Calculated properties

LDA gives SnPb3Se3Te in R3m (remark: without LO-TO splitting) a top zone-centre optical mode of 155 1/cm.

Stillinger-Weber (force field) predicts that ordered Cd0.75Hg0.25S0.25Te0.75 in P3m1 (-1% strain applied along the [11-20] axis) (remark: without LO-TO splitting) has a top zone-centre optical mode of 337 1/cm.

r²SCAN gives ordered Mg0.25Cd0.25Hg0.25Zn0.25Te in Pm (remark: without LO-TO splitting) a top zone-centre optical mode of 249 1/cm.

GGA-PBEsol predicts that 2H delafossite copper aluminum dioxide (-2% biaxial strain parallel to (11-20)) (remark: without LO-TO splitting) has a top zone-centre optical mode of 867 1/cm. Measurements on unstrained CuAlO2 (rhombohedral delafossite, R-3m) find a highest zone-centre phonon of 767.2 cm⁻¹ (Raman spectroscopy).

GGA-PBEsol predicts that YZrF6 in Fm-3m (+1.5% [110] uniaxial strain, lateral dimensions fixed) (remark: without LO-TO splitting) has a top zone-centre optical mode of 519 1/cm.

optPBE-vdW gives Mg2NiAu in Fm-3m (remark: without LO-TO splitting) a top zone-centre optical mode of 279 1/cm.

PET-OMat-S (machine-learned potential) predicts that Ti3PtZn2 in P4mm (remark: without LO-TO splitting) has a top zone-centre optical mode of 267 1/cm.

r²SCAN gives Ta2ZrSi2C5 in P3m1 (remark: without LO-TO splitting) a top zone-centre optical mode of 766 1/cm.

PET-MAD-S 1.6+D3(BJ) (machine-learned potential) predicts that Cs2NaLuI6 in Fm-3m (remark: without LO-TO splitting) has a top zone-centre optical mode of 160 1/cm.

MACE-MPA-0 (machine-learned potential) predicts that Zr3V3C2N4 in P3m1 (remark: without LO-TO splitting) has a top zone-centre optical mode of 528 1/cm.

PET-MAD-S 1.6 (machine-learned potential) gives SrPd2Al3 in P6/mmm (remark: without LO-TO splitting) a top zone-centre optical mode of 356 1/cm.

PET-OMat-S (machine-learned potential) gives NbZrCN in Pmm2 (remark: without LO-TO splitting) a top zone-centre optical mode of 695 1/cm.

GGA-PBEsol predicts that Fe2Co in P-3m1 (+3% biaxial strain in the (0001) plane) (remark: without LO-TO splitting) has a top zone-centre optical mode of 295 1/cm.

r²SCAN gives CaYIr4 in F-43m (remark: without LO-TO splitting) a top zone-centre optical mode of 227 1/cm.

GGA-PBEsol gives K2PtSe2 in Cmc21 (remark: without LO-TO splitting) a top zone-centre optical mode of 222 1/cm.

HSE06 predicts that Cu3ZnGa2 in P4/mmm (remark: without LO-TO splitting) has a top zone-centre optical mode of 186 1/cm.